PBE+D3(BJ) gives Pb3Ge2Si (space group P3m1, no. 156) (at 1.5 GPa) a density of electronic states g(E) within roughly 0.2 eV on either side of the Fermi level of 0.138 states/eV per atom. SevenNet-0 (machine-learned potential) gives Ni5Au3 (space group I4/mmm, no. 139) a lowest q = 0 optical phonon frequency ν_opt (minus sign if imaginary) of -50.10 1/cm. DFT-LDA gives Fe3TlTe3 (space group P63/m, no. 176) (+2% uniaxial strain along [0001]) a net magnetization of 0.87 μB per atom. rev-vdW-DF2 gives WMoS4 (space group P-6m2, no. 187) a formation energy of -1.08 eV per atom. PBE+D3(BJ) predicts that Ge2CO2 (space group I-4m2, no. 119) (remark: doubtful) has a reciprocal of the direction-averaged inverse hole effective mass of 0.652 m₀. HSE06 hybrid DFT predicts that Ga5AlAs6 (space group R3) (+2.4% biaxial strain in the (0001) plane) has a computed VBM–CBM gap of 0.84 eV. DFT (PBEsol) gives hexagonal Laves phase ZrOs2 a volume of 16.5 A^3/atom. As measured, it has a volume of 16.57 Å³/atom (diffraction). DFT (PBEsol) gives wurtzite cadmium sulfide (+1% biaxial strain in the (10-10) plane) a volume of 25.0 A^3/atom. Experimentally, unstrained CdS (P63mc) has a volume of 25.12 Å³/atom (diffraction). r²SCAN+rVV10 gives Cu2GaAlO4 (space group P-3m1, no. 164) a bulk elastic modulus of 186 GPa. vdW-DF-cx gives BeCaO2 (space group I-42d, no. 122) (remark: doubtful) an electron band mass of 2.83 m₀. DFT (PBEsol) predicts that Al4PAs2Sb (space group R3m, no. 160) has a lattice parameter a of 4.061 Å, a unit-cell edge length c of 39.94 Å, a density of 3.585 g/cm3 and a ⟨d_NN⟩ of 2.451 Å. DFT (PBEsol) gives Co2NiAg (space group R3m, no. 160) a density of electronic states g(E) within roughly 0.2 eV on either side of the Fermi level of 0.940 states/eV per atom, a mean Fermi velocity ⟨v_F⟩ of 3.184 10⁵ m/s, an electron spin polarization in an energy window around E_F of -65.07 %, a maximum atom-resolved spin moment of 1.699 Bohr magnetons, an unscreened plasma energy averaged over polarisation directions of 5.997 eV and a Drude ħω_p (ab-plane component) of 6.265 eV.